Simulation summary

With r2SCAN, we obtain for monoclinic AgRhS2 (space group P21/m) a volume of 19.3 Å³ per atom. Calculations on orthorhombic BiInS2 (space group Cmcm) with r2SCAN yield a density of 6.20 g/cm³, an energy above competing phases of 188 meV/atom, a cohesive energy of 3.03 eV/atom and a states at Fermi level of 0.08 per eV per atom. Calculations on tetragonal MnNi6Al (space group P4/mmm) with r2SCAN yield a formation energy of -0.30 eV per atom. Calculations on orthorhombic La4O4Se3 (space group Amm2) with r2SCAN yield a magnetic moment of 0.00 μB per atom. With r2SCAN, we obtain for Hf2TiN3 (space group P63/mmc) a density of 11.17 g/cm³, an energy above competing phases of 133 meV/atom, a cohesive energy of 7.09 eV/atom and a states at Fermi level of 0.33 per eV per atom. Calculations on orthorhombic ordered Zr0.25Ti0.75N (space group Cmmm) with r2SCAN yield a shear modulus of 181.8 GPa and a Young's modulus of 449 GPa. Calculations on rhombohedral In3CrO6 (space group R-3) with r2SCAN yield a density of 6.69 g/cm³, an energy above competing phases of 17 meV/atom and a cohesive energy of 4.75 eV/atom. With r2SCAN, we obtain for rhombohedral Y3N2 (space group R-3m) a bulk modulus of 100 GPa. Calculations on Er3Ag3Ga8 (space group Immm) with r2SCAN yield a bulk modulus of 92 GPa. Calculations on tetragonal YCoGa3Ge (space group I4mm) with isotropic Eliashberg theory in r2SCAN yield a superconducting temperature by isotropic Eliashberg theory in r2SCAN of 0.0 K. With r2SCAN+DMFT at 600 K, paramagnetic, we obtain for alpha-CoV2O6 (space group C2/m) a largest instantaneous local moment along one axis by DMFT of 2.86 μB, a paramagnet's largest lasting local moment along one axis by DMFT of 2.82 μB and a gap of the paramagnet by DMFT of 2.46 eV. Calculations on Sr3AlSb3 (space group Cmce) with r2SCAN yield a density of 4.50 g/cm³, an energy above competing phases of -31 meV/atom and a cohesive energy of 3.46 eV/atom. As measured, it has a density of 4.58 g/cm³ (orthorhombic, calculated from the unit cell, X-ray diffraction). With r2SCAN+rVV10, we obtain for the monoclinic Cu2Ga2Te3Se (210) surface (space group C2) a surface energy of 0.55 J/m². With r2SCAN, we obtain for CoNi2Sn4 (space group C2/m) a formation energy of -0.07 eV per atom. With r2SCAN, we obtain for the tetragonal MnCo2Ga4 (102) surface (space group P4/mmm) a work function of 4.55 eV. Calculations on VTcGa (space group P4/mmm) (double counting: fixed, bands: pbesol, kelvin: 600) with PBEsol+DMFT at 600 K with a fixed double counting, paramagnetic yield a paramagnet's gap by DMFT of 0.0 eV, a mass enhancement by DMFT of 1.54, an electronic heat capacity coefficient γ by DMFT, per formula unit of 11.5 mJ/(mol K²), a paramagnet's largest lasting local moment along one axis by DMFT of 1.07 μB and a largest instantaneous local moment along one axis by DMFT of 2.17 μB. With r2SCAN, we obtain for tetragonal FeZn (space group P4/nmm) a magnetic moment of 0.00 μB per atom. Calculations on MgNi2Si2 (space group Cmcm) with r2SCAN yield a volume of 13.9 Å³ per atom. Calculations on orthorhombic NH4CaCl3 (space group Pmc21) with r2SCAN yield a bulk modulus of 28 GPa. With r2SCAN, we obtain for HgP (space group C2/m) a shear modulus of 12 GPa and a Young's modulus of 32 GPa. Calculations on monoclinic ordered GeTe0.75S0.25 (space group P2/c) with r2SCAN+rVV10 yield a formation energy of -0.05 eV per atom. Calculations on Ba3In2O6 (space group I4/mmm) with a learned potential, quasi-harmonic to first order, on a structure that the potential relaxed and DFT didn't yield a thermal expansion along c at 300 K by a learned potential of 16.2 10⁻⁶/K. Calculations on K2PbF4 (space group Pbam) with r2SCAN yield a shear modulus of 14 GPa and a Young's modulus of 36 GPa. With diffusion Monte Carlo on cohesion (with LDA's fixed nodes, against r2SCAN), we obtain for cubic Na2O (space group Fm-3m) a correction by diffusion Monte Carlo to the cohesive energy of 0.00 eV per atom. Calculations on the (110) surface of HfTa2B4 (space group Immm) with r2SCAN yield a surface energy of 3.26 J/m². With r2SCAN, we obtain for the (210) surface of CaNi4As2 (space group P42/mnm) (no spin) a work function of 3.50 eV. With r2SCAN, we obtain for hexagonal Cu3Sn (space group P63/mmc) a density of 9.15 g/cm³, an energy above competing phases of 26 meV/atom, a cohesive energy of 3.71 eV/atom and a states at Fermi level of 0.24 per eV per atom. When Cu3Sn (orthorhombic Cu3Ti type, Pmmn) is measured, the density is 8.9 g/cm³. Calculations on NiTa2O6 (space group P42/mnm) with r2SCAN yield a largest atomic moment of 1.66 μB, a magnetisation of 0.00 T and a lead of parallel spins over the best other order of -7 meV per magnetic atom. Experiment gives it an ordered moment of 1.93 μB (tri-rutile, for Ni, 2 K, neutron powder diffraction). Calculations on monoclinic Li6Ti2O7 (space group C2/c) with G0W0 from r2SCAN yield a computed excess of the least direct gap over the band gap by G0W0, before the exciton of 0.04 eV. Calculations on monoclinic Mg6SeS5 (space group C2/m) with r2SCAN yield a magnetic moment of 0.00 μB per atom. Calculations on rhombohedral Ba3Bi2O8 (space group R-3m) with r2SCAN+rVV10 yield a computed band gap of 1.88 eV. Calculations on orthorhombic Na2TlBi (space group Pmmn) with r2SCAN+rVV10 yield a bulk modulus of 26 GPa.